1. chalcopyrite zinc silicon arsenide: r2SCAN with spin–orbit coupling undoped thermopower S at 900 K with relaxation time inversely proportional to the DOS 173 μV K⁻¹
2. CsLiCl2 (space group C2/c), at 300 K: r2SCAN+rVV10 third-order anharmonic force in classically sampled thermal configurations as a percent of the harmonic force 30, four-phonon percentage of the total scattering rate of heat-carrying phonons 14, coherences' conductivity κC as a percentage of total lattice thermal conductivity 31
3. RbCO2N5 (space group Cc), free carriers (electrons): HSE06 with spin–orbit coupling (remark: The electrons are so heavy that they may hop rather than move in bands, which the calculation assumes) Seebeck coefficient (1e+18 cm⁻³ doping, 300 K) -792 μV K⁻¹, Seebeck coefficient (1e+19 cm⁻³ doping, 300 K) -593 μV K⁻¹, Seebeck coefficient (1e+20 cm⁻³ doping, 300 K) -394 μV K⁻¹, Seebeck coefficient (1e+21 cm⁻³ doping, 300 K) -194 μV K⁻¹
4. SrY2Si3O10 (space group P-1): r2SCAN volume 12.9 Å³ per atom; vs experiment: volume 12.83 Å³/atom (diffraction)